Computed values

TiTaMo6 in Amm2, orthorhombic | DFT (PBEsol) | elastic Debye temperature θ_D: 401.3 K
HfTaSe2Te2 in P2/m, monoclinic | BEEF-vdW | lowest zone-center optical phonon frequency (negative if imaginary): 66.98 cm^-1
3R-MoSe2, -1% uniaxial strain along [11-20] | r2SCAN+D3(BJ) (remark: without LO-TO splitting) | highest phonon wavenumber at q = 0 (without LO–TO splitting): 355 cm^-1 [experiment: MoSe2 (2H, P63/mmc): highest zone-centre phonon = 353 cm⁻¹ (few layers, film, 2 layers, 300 K, confocal Raman)]
CoCuAg8 in Cmmm, orthorhombic, on the lattice of CoCuPt8 | r2SCAN meta-GGA (remark: without LO-TO splitting) | highest phonon wavenumber at q = 0 (without LO–TO splitting): 247 cm^-1
MgHgZn2TeSe3 in Cm, monoclinic | SevenNet-0 (machine-learned potential) | volume: 28 Å³ per atom
half-Heusler HfIrBi | r2SCAN+rVV10 | volume: 22 Å³ per atom
RuOI2 in Immm | HSE06+D3(BJ) | calculated bandgap energy: 0.0 eV
IrPdCuGa in F-43m, cubic, -2% biaxial strain in the (001) plane | rev-vdW-DF2 | volume: 14 Å³ per atom
NaScH4 in Cmcm, orthorhombic | DD-RSH-CAM | calculated minimum direct energy gap: 3.789 eV
Li2GeTe3 in Imm2, orthorhombic | HSE06 hybrid DFT | lowest zone-center optical phonon frequency (negative if imaginary): 30.88 cm^-1
Mg5ZnS2Te4 in P3m1 | DFT (PBEsol) | c13: 28.29 GPa | c33: 74.97 GPa | c44: 10.72 GPa | Poisson's ratio (Voigt–Reuss–Hill average): 0.349 | aggregate compressional wave velocity V_P: 4.100 km s⁻¹ | shear sound speed (polycrystalline): 1.972 km s⁻¹
Sc2OSeF2 in R-3m | SevenNet-l3i5 (machine-learned potential) (remark: without LO-TO splitting) | highest phonon wavenumber at q = 0 (without LO–TO splitting): 530 cm^-1
KBiO2 in C2/c, monoclinic, +2% biaxial strain in the (010) plane | r2SCAN meta-GGA (remark: without LO-TO splitting) | highest phonon wavenumber at q = 0 (without LO–TO splitting): 533 cm^-1
gamma-GaSe, +2% uniaxial strain along [1-100] | SevenNet-l3i5+D3(BJ) (machine-learned potential) | lowest zone-center optical phonon frequency (negative if imaginary): 45.67 cm^-1
Sr3Al2O6 in I4/mmm | DFT (PBEsol) | formation energy from the elements: -3.0 eV/atom [experiment: Sr3Al2O6 (Pa-3): formation enthalpy = -844.79 kcal/mol (298 K)]
Cu7Si in Fm-3m, cubic | HSE06 hybrid DFT | lowest zone-center optical phonon frequency (negative if imaginary): 82.10 cm^-1